First-principles data

LDA run on rhombohedral SnPbCS (No. 160) finished: formation energy = 0.5 eV/atom
PET-OMat-S (machine-learned potential) run on trigonal Ta2ReMoP4 (tantalum rhenium molybdenum phosphide) (No. 156) finished: formation energy = -0.7 eV/atom
PBEsol run on tetragonal intermetallic FeCoPt (No. 107) finished: formation energy = -0.1 eV/atom
LDA run on Nb4CN3 (P3m1), P3m1 order with 25% unlike pairs finished: formation energy = -1.2 eV/atom
MACE-MPA-0 (machine-learned potential) run on tetragonal HfTa2O6 (hafnium tantalum oxide) (No. 139) finished: formation energy = -2.9 eV/atom
PET-OMAD-S (machine-learned potential) run on Zn5Se2Te3 (I-4m2) finished: formation energy = -0.5 eV/atom
PET-OMat-S (machine-learned potential) run on monoclinic YSc2Al3N6 (yttrium scandium aluminum nitride) (No. 8) finished: formation energy = -1.4 eV/atom
PBEsol+D3(BJ) run on Li4Au2SnPb (R3m) (remark: doubtful: it includes the strain energy of another functional's geometry) finished: formation energy = -0.5 eV/atom
PBE run on monoclinic intermetallic Pt2Ni3Cu5 (No. 12) finished: formation energy = -0.1 eV/atom
rSCAN run on orthorhombic TiTaSi2 (titanium tantalum silicide) (No. 25) (remark: doubtful: it includes the strain energy of another functional's geometry) finished: formation energy = -0.4 eV/atom
PET-MAD-S 1.6 (machine-learned potential) run on enargite Cu3AsS4 finished: formation energy = -0.3 eV/atom [observed: formation enthalpy = -172.2 kJ/mol (powder, 298 K, EMF)]
PBEsol run on monoclinic CsYGa4H4 (cesium yttrium gallium hydride) (No. 10) finished: formation energy = -0.3 eV/atom
r2SCAN run on ZnS3 (P-4m2) (remark: doubtful: it includes the strain energy of another functional's geometry) finished: formation energy = -0.1 eV/atom
PET-OMat-S (machine-learned potential) run on orthorhombic aluminum antimonide (AlSb) (No. 63) finished: formation energy = 0.0 eV/atom [observed: AlSb (F-43m): formation enthalpy = -50.2 kJ/mol, or -0.26 eV/atom]
PBEsol run on orthorhombic intermetallic CoPt2Ni (No. 65) (remark: doubtful: it includes the strain energy of another functional's geometry) finished: formation energy = -0.1 eV/atom
PBEsol run on trigonal GePb5 (No. 156) finished: formation energy = 0.3 eV/atom
PBE run on trigonal intermetallic Fe2Co7Mn (No. 156) (remark: doubtful) finished: formation energy = 0.1 eV/atom
LAK run on Sn2PbSi (P3m1) (remark: doubtful: it includes the strain energy of another functional's geometry) finished: formation energy = 0.2 eV/atom
PBEsol run on Cd2PI (R3m) finished: formation energy = -0.3 eV/atom
LDA run on MgSnGe2O4 (Cm) (remark: doubtful: it includes the strain energy of another functional's geometry) finished: formation energy = -1.6 eV/atom
LAK run on tetragonal VTiCN (No. 123) finished: formation energy = -1.1 eV/atom
LDA run on rhombohedral MnAl2B6 (manganese aluminum boride) (No. 166) (remark: doubtful: it includes the strain energy of another functional's geometry) finished: formation energy = -0.1 eV/atom
PBEsol run on monoclinic ordered NiGe0.25Si0.75 (No. 6) (remark: doubtful: it includes the strain energy of another functional's geometry) finished: formation energy = -0.5 eV/atom
RPBE run on HfRuPtSi2 (I-4m2) (remark: doubtful: it includes the strain energy of another functional's geometry) finished: formation energy = -0.7 eV/atom